PBE+D3(BJ) run on WMoS3Te (P3m1), +1.6% biaxial strain in the (0001) plane, other dimensions held finished: mean nearest-neighbour (NN) spacing = 2.474 angstrom, minimum distance from S to its nearest neighbors = 2.412 angstrom, maximum first-shell S–neighbour separation r_max = 2.437 angstrom
PBEsol run on EuSiN2 (P3m1) (remark: doubtful) finished: DOS within ~0.2 eV of E_F = 0.344 states/eV per atom, degree of spin polarisation around E_F = 80.30 %
MACE-MPA-0+D3(BJ) (machine-learned potential) run on ferroelectric sodium nitrite, uniaxially strained by -0.8% along [001] finished: frequency of the lowest Γ-point optical mode (negative values denote imaginary frequencies) = 138.9 cm^-1
PET-MAD-S 1.6 (machine-learned potential) run on ordered AlP0.5As0.5 (R3m) finished: polycrystalline shear modulus in the Voigt-Reuss-Hill approximation = 43.39 GPa, VRH Young's modulus = 108.7 GPa, second-order elastic constant C11 = 139.5 GPa, second-order elastic constant C12 = 44.29 GPa, second-order elastic constant C13 = 35.16 GPa, second-order elastic constant C33 = 149.5 GPa
r2SCAN run on indium metal (R-3m) finished: DOS within ~0.4 eV of E_F = 0.404 states/eV per atom
GFN1-xTB (tight binding) run on Ga2AlAs3 (P3m1), -1% uniaxial strain along [11-20] (remark: without LO-TO splitting) finished: top zone-centre optical mode = 330 cm^-1
GFN1-xTB (tight binding) run on CoNi3Si4 (Pm), uniaxially strained by +1% along [010] (remark: doubtful: it relaxed to a cell whose proportions differ from the given one's by over 8%) finished: E(ε) − E(0) = 0.302 meV atom⁻¹, stress along the uniaxial loading direction (positive for tension) = 0.702 GPa
HSE06@PBE run on Ge3Si3N8 (C2), +3.6% uniaxial strain along [100], other dimensions held finished: computed min. direct gap = 3.865 eV
Stillinger-Weber (force field) run on zinc-blende ZnS, uniaxially strained by +0.8% along [111] finished: atomic volume = 19.8 Å3/atom; vs expt.: unstrained ZnS (F-43m): volume 19.78 Å³/atom (diffraction)
HSE06@PBE run on tetragonal lanthanum oxide chloride (P4/nmm), (100)-plane biaxial strain: +1.5% finished: computed band gap = 6.48 eV
HSE06@PBE run on CsHgF3 (Pm-3m), lattice fixed to that of CsPbF3 finished: computed min. direct gap = 4.194 eV
PBE+U run on cubic quadruple perovskite SrMn7O12 finished: lattice parameter along the a axis = 7.535 angstrom
PBE run on Os2P2NCl (Pc) finished: E_form = 0.11 eV atom⁻¹
PET-MAD-S 1.6 (machine-learned potential) run on TaSi7C8 (R3m), uniaxially strained by +1.6% along [0001] finished: atomic volume = 10.9 Å3/atom
SevenNet-0 (machine-learned potential) run on Cs2CuBiF6 (P4/mmm) finished: second-order elastic constant C44 = 7.28 GPa, ν_H = 0.278, polycrystalline longitudinal elastic wave velocity v_l = 2.745 km/s, transverse sound velocity v_t of the polycrystalline aggregate = 1.522 km/s, Debye temperature from elastic wave velocities = 182.2 K
PBEsol run on Ru3Ni (Pmmm), (001)-plane biaxial strain: -1% finished: lattice parameter along the a axis = 2.615 angstrom, unit-cell edge length b = 3.669 angstrom, unit-cell edge length c = 5.219 angstrom, crystallographic density D_x = 12.01 g/cm^3, mean nearest-neighbour (NN) spacing = 2.562 angstrom, minimum distance from Ni to its nearest neighbors = 2.583 angstrom